{"compound": "cubic potassium manganese fluoride", "method": "BLYP", "aggregate shear modulus [GPa]": 24.9, "orientation-averaged Young's modulus [GPa]": 65.1, "isotropic Poisson's ratio": 0.308, "elastic stiffness constant C11 [GPa]": 94.0, "elastic stiffness constant C12 [GPa]": 37.6, "elastic stiffness constant C13 [GPa]": 37.6, "expt.": "shear modulus 32.5 GPa (VRH average of elastic constants of Aleksandrov et al.), Poisson's ratio 0.294 (perovskite, single crystal, 298 K, Hill average of single-crystal constants, ultrasonic pulse), C11 114.6 GPa (perovskite, single crystal, 298 K, Brillouin light scattering), C12 40.5 GPa (cubic, single crystal, Brillouin scattering)"}
{"compound": "alpha-Bi2O3", "space_group": "P21/c", "method": "rev-vdW-DF2", "a [Å]": 5.910, "cell length b [Å]": 8.138, "unit-cell edge length c [Å]": 7.479, "angle β between lattice vectors a and c [°]": 112.42, "expt.": "a = 5.849, b = 8.166, c = 7.51 Å (monoclinic alpha, P21/c setting, on the paper's own axes)"}
{"compound": "NaCl-type rubidium iodide", "method": "r²SCAN", "remark": "without LO-TO splitting", "maximum zone-center phonon frequency (no LO-TO splitting) [cm⁻¹]": 75, "expt.": "RbI (Fm-3m): highest zone-centre phonon 76 cm⁻¹ (film, far-infrared transmission)"}
{"compound": "RbCuZrS₃", "space_group": "Cmcm", "method": "r2SCAN0", "a [Å]": 3.765, "cell length b [Å]": 14.699, "unit-cell edge length c [Å]": 9.819, "expt.": "a = 3.76 Å (single crystal, 293 K, single-crystal X-ray diffraction, on the paper's own axes)"}
{"compound": "wurtzite ZnS", "space_group": "P63mc", "method": "GGA-PBE", "remark": "of the electrons alone, at long wavelengths", "optical index n": 2.42, "refractive index anisotropy (Δn)": 0.0234, "expt.": "ZnS (cubic, F-43m): refractive index 2.36 (polycrystal, at 600 nm, CVD, hot isostatically pressed, multispectral grade); ZnS (wurtzite, P63mc): size of the birefringence 0.004 (single crystal, at 1400 nm)"}
{"compound": "monoclinic chromium(II) sulfide", "method": "revPBE", "local spin moment on Cr [μB]": 3.12, "expt.": "ordered moment 3.4 μB (for Cr, 77 K)"}
{"compound": "lead(II) oxide (PbO)", "space_group": "P4/nmm", "method": "HSE", "mean atomic volume [Å3/atom]": 22.3, "expt.": "volume 19.64 Å³/atom (2 K, diffraction)"}
{"compound": "CaC2-type lutetium dicarbide", "method": "PET-MAD (a learned potential that was trained on r2SCAN), at its own relaxed structure and not DFT's", "ΔH_f [eV per atom]": -0.29, "expt.": "formation enthalpy -117 kJ/mol (298 K)"}
{"compound": "Bi₂Ge₃O₉", "space_group": "P6₃/m", "method": "vdW-DF3-opt2", "elastic stiffness constant C33 [GPa]": 79.7, "elastic stiffness constant C44 [GPa]": 26.8, "elastic stiffness constant C66 [GPa]": 42.5}
{"compound": "K₂EuGeSe₅", "space_group": "P2₁/c", "method": "vdW-DF2", "remark": "it relaxed far from the starting structure", "mean atomic volume [Å3/atom]": 31.8, "expt.": "volume 29.22 Å³/atom (167 K, diffraction)"}
{"compound": "LiSn₂As₂", "space_group": "R3̄m", "method": "GGA-PBEsol", "ΔH_f [eV per atom]": -0.25}
{"compound": "EuCdGeSe4", "space_group": "Ama2", "method": "GGA-PBE", "theoretical bandgap energy [eV]": 0.13, "expt.": "band gap 2.25 eV (orthorhombic)"}
{"compound": "cerium(III) oxide (Ce₂O₃)", "space_group": "P3̄m1", "method": "r²SCAN", "mean atomic volume [Å3/atom]": 15.8, "expt.": "Ce2O3 (P321): volume 15.80 Å³/atom (diffraction)"}
{"compound": "zirconium tetrachloride (ZrCl₄)", "space_group": "P2/c", "method": "PET-OMATPES (a learned potential that was trained on r2SCAN), at its own relaxed structure and not DFT's", "mean atomic volume [Å3/atom]": 29.6, "expt.": "volume 27.82 Å³/atom (diffraction)"}
{"compound": "perovskite KCoF3", "space_group": "Pm-3m", "method": "LAK", "remark": "without LO-TO splitting", "maximum zone-center phonon frequency (no LO-TO splitting) [cm⁻¹]": 453, "expt.": "highest zone-centre phonon 423 cm⁻¹ (at room temperature, by infrared reflectivity, on a single crystal)"}
{"compound": "tarapacaite (potassium chromate)", "method": "GGA-PBE", "remark": "of the electrons alone, at long wavelengths", "optical index n": 1.64, "refractive index anisotropy (Δn)": 0.0149, "expt.": "refractive index 1.74 (orthorhombic, at 589 nm, 298 K, anisotropic crystal)"}
{"compound": "rubidium hexafluorozirconate (Rb₂ZrF₆)", "space_group": "P3̄m1", "method": "B3LYP", "highest Γ phonon frequency (with NAC) [cm⁻¹]": 570}
{"compound": "red lead (Pb₃O₄)", "space_group": "P4₂/mbc", "method": "RPBE", "ΔH_f [eV per atom]": -0.92, "expt.": "formation enthalpy -734.7 kJ/mol (tetragonal, 298 K)"}
{"compound": "1T-vanadium(II) chloride", "method": "GGA-PBEsol", "local spin moment on V [μB]": 2.15}
{"compound": "hexagonal ReB2", "space_group": "P63/mmc", "method": "optB88-vdW", "ΔH_f [eV per atom]": -0.39}
{"compound": "defect chalcopyrite cadmium thiogallate", "space_group": "I4̄", "system": "r2SCAN-optimized structure", "method": "QSGW with the vertex", "theoretical bandgap energy [eV]": 3.84, "expt.": "band gap 3.44 eV"}
{"compound": "Mg₇Si₄O₁₄(OH)₂", "space_group": "C2", "method": "r2SCAN+rVV10", "mean atomic volume [Å3/atom]": 9.2, "expt.": "Mg7Si4O14(OH)2 (Pmma): volume 9.28 Å³/atom (diffraction)"}
{"compound": "cerium phosphate (CePO₄)", "space_group": "P2₁/c", "method": "optB86b-vdW", "a [Å]": 6.473, "cell length b [Å]": 7.032, "unit-cell edge length c [Å]": 8.219, "angle β between lattice vectors a and c [°]": 126.39, "expt.": "b = 7.025 Å (powder X-ray diffraction, on the paper's own axes)"}
{"compound": "zinc selenite (ZnSeO₃)", "space_group": "Pbca", "method": "HSEsol", "mean atomic volume [Å3/atom]": 13.2, "expt.": "volume 13.40 Å³/atom (diffraction)"}